Calculations on SnCSi$_{2}$O$_{8}$ in Imm2, orthorhombic with PBEsol yield a theoretical direct band gap of 2.509 eV.
Calculations on tetragonal BaO$_{2}$ with r2SCAN yield a theoretical direct band gap of 2.692 eV.
In experiments on In0.5Ga0.5N (alloy, wurtzite, P63mc), the band gap is 1.75 eV (film, 295 K, optical absorption). Calculations on InGaN$_{2}$ in Cm, monoclinic with r²SCAN0 yield a theoretical direct band gap of 2.483 eV.
Calculations on MoSSe in P3m1, trigonal with HSE06@PBE yield a theoretical direct band gap of 1.415 eV.
Measurements on Al0.8In0.2N (alloy, P63mc) find a band gap of 4.24 eV (film, along c, 300 K, spectroscopic ellipsometry). Calculations on InAl$_{4}$N$_{5}$ in R$\bar{3}$m, rhombohedral (-2.25% biaxial strain in the (0001) plane, other dimensions held) with PBEsol yield a theoretical direct band gap of 3.337 eV.
Calculations on SiGe in P$\bar{6}$m2, hexagonal with GW (G0W0 from LDA) yield a theoretical direct band gap of 0.770 eV.
With GW (G0W0 from PBE), we obtain for CdZn$_{2}$SSe$_{2}$ in P3m1, trigonal (at 1.5 GPa) a theoretical direct band gap of 2.038 eV.
Calculations on YLuAl2O6 in P-3m1 with LDA yield a theoretical direct band gap of 4.014 eV.
As measured, CuInSe2 (I-42d) has a band gap of 1.0 eV. Calculations on alpha-CuInSe$_{2}$ with PBE0+D3(BJ) yield a theoretical direct band gap of 1.238 eV.
With GW (G0W0 from PBEsol), we obtain for Zn$_{4}$S$_{3}$Se in P3m1, trigonal (+1.5% biaxial strain in the (11-20) plane) a theoretical direct band gap of 2.427 eV.
When CdSe (P63mc) is measured, the band gap is 1.74 eV (hexagonal). Calculations on wurtzite CdSe in P6$_{3}$mc, hexagonal with HSE06@PBE yield a theoretical direct band gap of 1.517 eV.
With rSCAN, we obtain for Al$_{8}$Te$_{3}$Se$_{3}$S$_{2}$ in Pm, monoclinic a theoretical direct band gap of 1.253 eV.
Experimentally, LaCuOS (P4/nmm) has a band gap of 3.1 eV (ZrCuSiAs type). Calculations on LaCuOS in P4/nmm, tetragonal with HSE06 yield a theoretical direct band gap of 2.994 eV.
With HSE06@PBE, we obtain for Ba$_{2}$PCl in R$\bar{3}$m, rhombohedral a theoretical direct band gap of 1.698 eV.
With r2SCAN, we obtain for GaAsP$_{2}$Se$_{6}$ in P2$_{1}$, monoclinic (+2% biaxial strain in the (100) plane, other dimensions held) a theoretical direct band gap of 0.712 eV.
With LDA, we obtain for YAlO$_{3}$ in R$\bar{3}$c, rhombohedral a theoretical direct band gap of 5.178 eV.
With revPBE, we obtain for HfZr$_{2}$GeO$_{8}$ in Cm, monoclinic a theoretical direct band gap of 3.762 eV.
Calculations on KLaSn$_{2}$O$_{6}$ in P4/mmm, tetragonal with vdW-DF-cx yield a theoretical direct band gap of 1.772 eV.
Calculations on InYAl2N4 in P-42m (+1.5% biaxial strain in the (110) plane, other dimensions held) with HSE06@PBE yield a theoretical direct band gap of 2.751 eV.
Calculations on MgZn2Se3 in P3m1 with r²SCAN0 yield a theoretical direct band gap of 3.511 eV.
In experiments on unstrained CrSi2 (P6222), the smallest direct gap is 0.67 eV (optical absorption). With HSE06, we obtain for C40 CrSi$_{2}$ (+1% uniaxial strain along [0001]) a theoretical direct band gap of 1.650 eV.
Calculations on LaYO$_{3}$ in R3c, rhombohedral with HSE06 yield a theoretical direct band gap of 6.045 eV.
Calculations on ScInYN$_{3}$ in P$\bar{3}$m1, trigonal with PBE yield a theoretical direct band gap of 0.954 eV.
With TPSS, we obtain for CdSnSi2O6 in C2/c (+2.4% biaxial strain in the (001) plane, other dimensions held) a theoretical direct band gap of 2.991 eV.
Experiment gives LiBiO3 (Pccn) an optical gap of 1.8 eV (diffuse reflectance). Calculations on LiBiO$_{3}$ in R$\bar{3}$c, rhombohedral with LDA yield a theoretical direct band gap of 0.779 eV.
With PBE0@PBE, we obtain for ZrSn$_{3}$Se$_{8}$ in P$\bar{3}$m1, trigonal (-1.5% biaxial strain in the (0001) plane) a theoretical direct band gap of 2.055 eV.
Calculations on MgSnO2 in Imma (at 8 GPa) with rev-vdW-DF2 yield a theoretical direct band gap of 1.064 eV.
With PBEsol, we obtain for Au$_{2}$O$_{3}$ in Fdd2, orthorhombic (+1.6% uniaxial strain along [001]) a theoretical direct band gap of 1.171 eV.
In experiments on WSSe (alloy, P63/mmc), the optical gap is 1.77 eV (1 layer, micro-photoluminescence peak). Calculations on WSSe in P$\bar{3}$m1, trigonal (-2.4% uniaxial strain along [1-100]) with WC yield a theoretical direct band gap of 1.836 eV.
With HSE06@PBE, we obtain for MgHf$_{2}$O$_{5}$ in Cmcm, orthorhombic a theoretical direct band gap of 6.543 eV.
Calculations on Pb3HfSn2O9 in Cmmm with SCAN yield a theoretical direct band gap of 3.044 eV.
With HSE06@PBE, we obtain for InAl$_{2}$P$_{3}$ in P3m1, trigonal (+1% uniaxial strain along [1-100]) a theoretical direct band gap of 2.489 eV.